formula & symmetry & case & functional & remark & formation energy [eV/atom] & expt. \\
\hline
hafnium disulphide & P6_3mc & - & LDA & - & -1.71 & - \\
Zn2Te3O8 & C2/c & - & GGA-PBE & doubtful: it includes the strain energy of another functional's geometry & -1.00 & formation enthalpy = -1722 kJ/mol (powder, 298.15 K, acid-solution calorimetry in 5 N HCl) \\
delta′-niobium mononitride & - & - & GGA-PBE & - & -1.15 & NbN (hexagonal): formation enthalpy = -56.8 kcal/mol, or -1.23 eV/atom \\
RbLiO & P63/mmc & - & r²SCAN+rVV10 & doubtful: it includes the strain energy of another functional's geometry & -1.49 & - \\
ordered Ga0.8Al0.2P & R3m & - & MACE-MPA-0 (machine-learned potential) & - & -0.47 & - \\
ordered K1.5Na0.5TeO3 & P-3 & - & LDA & doubtful: it includes the strain energy of another functional's geometry & -1.74 & - \\
Li4H4SeSO10 & P1 & - & PBE+D3(BJ) & - & -1.55 & - \\
magnesium silicon nitride & R-3m & - & MS2 & doubtful: it includes the strain energy of another functional's geometry & -1.02 & - \\
WC-type molybdenum mononitride & P-6m2 & - & SevenNet-l3i5 (machine-learned potential) & - & -0.34 & MoN (phase not stated): formation enthalpy = -17 kcal/mol \\
WMoIn2As2 & C2/m & - & GGA-PBEsol & - & 0.21 & - \\
Sn5GeN8 & Pm & - & GGA-PBEsol & - & 0.19 & - \\
ordered Zr0.5Ti0.5Se2 & P2/m & - & r²SCAN & doubtful: it includes the strain energy of another functional's geometry & -1.40 & - \\
ordered Al4Sb0.5As2.5Bi & I-42m & - & PW91 & doubtful: it includes the strain energy of another functional's geometry & -0.31 & - \\
InAlO3 & R32 & - & SevenNet-l3i5+D3(BJ) (machine-learned potential) & - & -2.29 & - \\
V2Nb3N5 & Amm2 & - & GGA-PBEsol & - & -1.32 & - \\
ordered Al0.75In1.25NP & Cm & - & GGA-PBE & doubtful: it includes the strain energy of another functional's geometry & -0.20 & - \\
PdSeS & P2_1/c & - & GGA-PBEsol & - & -0.29 & - \\
MoHfC & P3m1 & - & GGA-PBE & - & -0.45 & - \\
MoSeTe & R3m & sheet, 1 layer & rVV10 & doubtful: it includes the strain energy of another functional's geometry & -0.22 & - \\
ordered RuGe0.5Si0.5 & P2_1 & - & r²SCAN & - & -0.45 & - \\
cadmium metavanadate & C2/m & - & SCAN & doubtful: it includes the strain energy of another functional's geometry & -2.31 & - \\
Ruddlesden–Popper Nb2SrLi2O7 & Cmcm & - & MACE-MPA-0+D3(BJ) (machine-learned potential) & - & -2.82 & - \\
Ba2ZnPBi & Ima2 & - & GGA-PBEsol & - & -0.83 & - \\
CoRh & P6_3/mmc & - & WC & doubtful: it includes the strain energy of another functional's geometry & 0.09 & - \\